According to DFT (PBEsol), delafossite CuAlO2 [R-3m] (+1.6% biaxial strain in the (0001) plane) has an out-of-plane strain ε⊥ for the (0001) orientation of -0.523 %. At the DFT (PBE) level, tetragonal ordered In0.5Al0.5Sb [P-4m2, no. 115] (biaxially strained by -2.25% in the (001) plane, cell otherwise fixed) (remark: without LO-TO splitting) shows a highest optical phonon frequency at Γ of 315 cm⁻¹. At the PBE+U level, triclinic RbS2VO7 [P1, no. 1] shows a volume per atom of 15.8 A^3/atom. According to MACE-MPA-0 (machine-learned potential), trigonal Ti4In2CN [P-3m1, no. 164] has a Voigt–Reuss–Hill shear modulus of 81.41 GPa, a modulus of elasticity (Hill average) of 205.5 GPa, a second-order elastic constant C11 of 260.0 GPa, a second-order elastic constant C12 of 94.56 GPa, a second-order elastic constant C13 of 76.06 GPa and a second-order elastic constant C33 of 282.2 GPa. At the DFT (PBE) level, cubic LaHF [F-43m, no. 216] (pressurized to 12 GPa) shows a lowest optical-branch frequency at the BZ center (negative for an imaginary mode) of 309.5 cm⁻¹. At the DFT-LDA level, orthorhombic Ag2PbPBr [Cmmm, no. 65] shows a volume per atom of 23.2 A^3/atom. According to DFT (PBE), BAlSb2 [R3m] has a calculated band gap Eg of 0.00 eV. At the DFT (r2SCAN) level, monoclinic NbMoO4 [C2/m, no. 12] (+1.2% (010) biaxial strain) shows a distance from Nb to its farthest first-shell neighbor of 2.086 Å and an out-of-plane strain ε⊥ for the (010) orientation of -0.288 %. According to DFT-LDA, V2N [P42/mnm] has a formation energy per atom of -1.20 eV/atom. Measurements on V2N (P-31m) find a formation enthalpy of -264.5 kJ/mol (298 K). At the PBE+U level, Ba4Co2O7 [Cmce] shows a largest local magnetic moment (spin contribution) of 2.880 Bohr magnetons. According to DFT (PBE), tetragonal ordered Sr0.5Ca0.5F2 [P4/mmm, no. 123] has a density of 3.664 g/cc, a mean nearest-neighbor separation of 2.441 Å, an a-axis lattice constant of 4.018 Å, a length of lattice vector c of 5.718 Å and a mean distance between the strontium site and the 8 closest atoms of 2.505 Å. At the DFT-LDA level, fluorite-type CoSi2 [Fm-3m] (-2% biaxial strain in the (001) plane) shows a density of 5.256 g/cc, a mean nearest-neighbor separation of 2.278 Å, a minimum distance from Co to its nearest neighbors of 2.278 Å, a distance from Co to its farthest first-shell neighbor of 2.278 Å and an out-of-plane strain ε⊥ for the (001) orientation of 2.544 %. Experiment gives unstrained CoSi2 (cubic, Fm-3m) a density of 4.95 g/cm³. At the HSE06@PBE level, monoclinic ordered In0.25Ga0.75N [Pm, no. 6] (under uniaxial strain of -2% in the [010] direction) shows a calculated band gap Eg of 1.88 eV. Experimentally, In0.25Ga0.75N (alloy, wurtzite, P63mc) has a band gap of 2.71 eV (film, spectroscopic ellipsometry). At the DFT (PBEsol) level, monoclinic Co6Pd [C2/m, no. 12] (+2.4% (001) biaxial strain) shows a volume per atom of 11.3 A^3/atom. At the DFT (PBE) level, orthorhombic PrCoP4 [Pbam, no. 55] shows an a-axis lattice constant of 8.118 Å, a cell length b of 15.88 Å and a length of lattice vector c of 3.536 Å. At the DFT (PBEsol) level, monoclinic PtPdNi2Ge4 [Pm, no. 6] (+2.4% (001) biaxial strain) shows a volume per atom of 14.9 A^3/atom.